First-principles data

LDA+U gives neutral v_O (next to 2 Sn and 1 Ti) in SnTiO4 (Pmn2_1) (24-atom cell) a calculated widest gap near the Fermi level of 1.412 eV and a calculated gap between filled and empty levels of 1.412 eV.
AM05 gives Al2Cu2AgNi(110) surface (P4mm) (8.6 Å film) (remark: doubtful) a density of states within about 0.2 eV of the Fermi level of 0.343 states/eV per atom.
SevenNet-l3i5 (machine-learned potential) gives Hg4CdTe5(100) surface (I-4m2) (9.4 Å film) a surface energy of 0.09 J/m2.
GGA-PBE predicts that a neutral H interstitial in YTiSi (P4/nmm) (24-atom cell) has a density of states within about 0.4 eV of the Fermi level of 0.970 states/eV per atom, a spin polarisation near the Fermi level of -4.27 % and a largest spin moment on one atom of 0.333 μB.
PET-MAD-S 1.6+D3(BJ) (machine-learned potential) gives alpha-Li2O(111) surface (16.0 Å film) a surface energy of 1.02 J/m2.
DFT-LDA predicts that neutral v_O (site 2 of 5) in BiSbAs2O10 (P-1) (28-atom cell, from the pure elements) (remark: doubtful: it includes the strain energy of another functional's geometry) has a formation energy of 2.37 eV.
When AlN (P63mc) is measured, the volume is 10.43 Å³/atom (diffraction). vdW-DF predicts that AlN (P-6m2) has a volume of 13.1 Å³/atom.
GGA-PBEsol gives the (110) surface of rock-salt HfN (Fm-3m) (12.7 Å film) a mean distance to the nearest neighbour of 2.188 Å, a distance between the film's outermost nuclei of 10.94 Å and a shortest distance between two atoms of 2.130 Å.
GGA-PBEsol predicts that B2NAs(010) surface (Cm) (8.4 Å film) has an ionization energy of 5.13 eV.
MACE-MPA-0 (machine-learned potential) gives NbTaNaKO6 (F-43m) a volume of 13.0 Å³/atom.
GGA-PBE gives TiHfO4(100) surface (Pmn2_1) (3.9 Å film) (remark: doubtful: it includes the strain energy of another functional's geometry) a surface energy of 0.48 J/m2.
As measured, bulk K (bcc, Im-3m) has a band gap of 0 eV (a metal, no gap). r²SCAN gives bcc K(111) surface (12.0 Å film) a calculated band gap of 0.00 eV.